compound; theory; N(E) within ~0.2 eV of EF [states/eV per atom]; mean magnitude of the group velocity on the Fermi surface [10⁵ m/s]; spin polarization around the Fermi energy [%]; maximum site-projected spin moment [Bohr magnetons]; experiment
L10 CoPt; GGA-PBEsol; 1.165; 3.691; -66.87; 2.003; ordered moment 1.7 μB (for Co, on a powder)